Computed values

compound, symmetry, system, observed, method, remark, result
BaLu2S4, Pnma, -, "volume 24.44 Å³/atom (293 K, diffraction)", r2SCAN, -, mean atomic volume 24.6 A^3/atom
PbMgTeO6, P42nm, -, -, r2SCAN, -, magnetic moment per atom 0.00 μ_B/atom
Y3N2, "R-3m, rhombohedral", -, -, r2SCAN+rVV10, the magnetic order is undecided, magnetic moment per atom 0.03 μ_B/atom
WTiC2, "P63/mmc, hexagonal", isolated Cu solute atom, -, r2SCAN, -, solution energy of Cu relative to its pure element 4.00 eV; heat of solution of copper at its solubility limit 4.00 eV; Cu impurity relaxation volume Ω_rel -0.1 Å^3; enthalpy of solution at saturation relative to that from the pure element 0.00 eV
Al2Ge3O9, P2/m, -, -, HSE06, -, calculated minimum vertical gap between the valence and conduction bands 4.49 eV; calculated fundamental gap including spin–orbit effects 4.49 eV; ρ 5.19 g/cm³; formation energy with respect to competing phases 16 meV/atom
scandium orthotantalate, "P21/c, monoclinic", -, -, r2SCAN, -, shear modulus 100 GPa; Young modulus 257 GPa
Mo2CrMgK4O12, "P-3, trigonal", -, -, r2SCAN, -, magnetic moment per atom 0.00 μ_B/atom
KCaSCl, Pnma, -, -, r2SCAN, -, mean atomic volume 28.7 A^3/atom
MgScGeAs, "Cmcm, orthorhombic", -, -, r2SCAN, -, shear modulus 23.1 GPa; Young modulus 62.1 GPa
WScO4Cl, "P4/nmm, tetragonal", (001)-oriented surface, -, r2SCAN, -, surface energy 0.27 J/m^2
NaLiF2, P4/mmm, -, -, r2SCAN, -, bulk modulus 62 GPa
SnSc2Te, "P4/nmm, tetragonal", -, -, r2SCAN, -, magnetic moment per atom 0.00 μ_B/atom
IrBaSb2, "Cmcm, orthorhombic", (010)-oriented surface, -, r2SCAN+rVV10, -, workfunction 4.51 eV
PbIr2O6, P-31m, -, -, r2SCAN, -, enthalpy of formation -0.92 eV per atom
Fe4Ni5Al10, I4/m, -, -, r2SCAN, -, largest atom-resolved magnetic moment 1.51 μ_B; magnetisation μ0M 0.00 T; absolute value of the spin polarization at EF 0.00 %; E(lowest non-FM order) − E(FM) -60 meV per magnetic atom
Nb4Sr13O23, "C2, monoclinic", -, -, r2SCAN, -, shear modulus 46 GPa; Young modulus 118 GPa